In the lab, unstrained Ba2BiSbO6 (R-3) shows a volume of 15.66 Å³/atom (diffraction).
Task: estimate the r²SCAN result for Ba2BiSbO6 [R-3] (+0.5% biaxial strain in the (0001) plane).
Answer: volume per atom 16 Å³/atom

Measurements on unstrained La4PdO7 (C2/m) find a volume of 15.51 Å³/atom (diffraction).
Q: What does GGA-PBEsol give for La4PdO7 [C2/m] (-3% uniaxial strain along [100])?
A: The volume per atom is 15 Å³/atom.

Experimentally, C4H6N6O3 (C2/c) has a volume of 9.76 Å³/atom (100 K, diffraction).
Q: What does rVV10 give for monoclinic C₄H₆N₆O₃ [C2/c, monoclinic]?
A: The volume per atom is 9 Å³/atom.

Task: estimate the GFN1-xTB (tight binding) result for PbSi7C2 [Cm].
Answer: volume per atom 18 Å³/atom